* delta′-niobium mononitride (P63/mmc): r²SCAN, at 300 K with vibrations vibrationally corrected r²SCAN volume at 300 K 10.74 Å³/atom; vs observed: volume = 10.55 Å³/atom (diffraction)
* LuFe2Ge2 (Pbcm): r2SCAN enthalpy of formation -0.34 eV atom⁻¹
* rock salt titanium monocarbide (Fm-3m): r²SCAN+rVV10 D_calc 4.93 g/cm3, signed distance to the hull of all other phases (positive above) -53 meV atom⁻¹, cohesive energy (E_coh) 7.33 eV atom⁻¹, total DOS at the Fermi energy 0.12 per eV per atom; vs observed: density = 4.94 g/cm³ (fcc), cohesive energy = 7.33 eV per atom (NaCl type)
* Na3AsF6 (C2/m), compare: mixture: PBE volume per atom (PBE) 15.67 Å³/atom, formation energy ΔEf at the Perdew–Burke–Ernzerhof level -2.473 eV atom⁻¹
* LuAgSn (F-43m): r2SCAN volume 24.1 Å³/atom
* FeB2O4 (C2), element: Fe: PBEsol+U+V mean Hubbard parameter U from linear-response calculations 6.82 eV, metal–ligand Hubbard ⟨V⟩ (LR) 0.54 eV, d character of the VBM (PBEsol+U+V) 36 %
* Ba2Ge5S12 (P1): a learned potential, on a structure that the potential relaxed and DFT didn't volume after relaxation with a machine-learning interatomic potential instead of DFT 23.39 Å³/atom, ΔEf with both energy and relaxation from an ML potential instead of DFT -0.869 eV atom⁻¹, ML-potential decomposition energy (negative if stable, structure relaxed by the potential and not by DFT) 70 meV atom⁻¹
* SrZnB2O5 (C2221): PBE theoretical Eg^dir 4.05 eV
* LuTaO4 (lutetium tantalate) (P2/c): PBE total magnetic moment per atom 0.00 μB/atom
* Ti3B4N (R-3m): PBE enthalpy of formation -1.18 eV atom⁻¹
* RbHgCl3 (P4/mmm): r²SCAN+rVV10 enthalpy of formation -1.47 eV atom⁻¹
* CuFeBr4 (P-42c): r²SCAN+U+rVV10 max. AM spin splitting 0.17 eV, mean altermagnetic spin-splitting energy ⟨ΔE⟩ 0.036 eV, energy by which the lowest altermagnetic ordering is favored over its best non-AM competitor 3.3 meV per magnetic atom
* SrNiTeO6 (R3), element: Li: the filling of voids (a learned potential's choice of filling) moles of Li atoms taken up per mole of host formula units 1
* KCuF4 (Cmc21): r2SCAN enthalpy of formation -2.19 eV atom⁻¹
* AgCu(NO2)2 (C2/m): HSE06 theoretical VBM–CBM gap 1.77 eV
* NaTcO(PO4) (Pna21): r2SCAN volume 12.3 Å³/atom